DFT results

Within r2SCAN+rVV10, Cs2AgNbSe4 in Fddd is found to have an enthalpy of formation of -0.95 eV atom⁻¹.
TlYCo2O6 in P21/m was studied in r2SCAN+U, where its volume equals 10.3 Å3/atom.
Within DFT-r2SCAN, LaRh4As3 in P4/mmm is found to have a bulk modulus B of 129 GPa.
CsCoMnO4 in I-4 was studied in DFT-PBE, where its enthalpy of formation equals -1.46 eV atom⁻¹.
RbTiCl3 in Cm was studied in r2SCAN+rVV10, where its density ρ equals 3.12 g cm⁻³ and its cohesive energy E_c equals 4.01 eV atom⁻¹.
LaBiO2Te in Cmcm was studied in DFT-r2SCAN, where its clamped-ion permittivity ε_∞ computed with the r2SCAN functional equals 8.24.
Within r2SCAN+rVV10, TiSn2O4 in P21/c is found to have a volume of 15.2 Å3/atom.
MnSb2O6 in P42/mnm was studied in PBE+U, where its magnetization M equals 0.00 μB per atom. In experiments on MnSb2O6 (trigonal chiral layered, P321), the saturation moment per atom is 0.5444 μB (powder, in a saturating field, 2.4 K, pulsed-field magnetisation).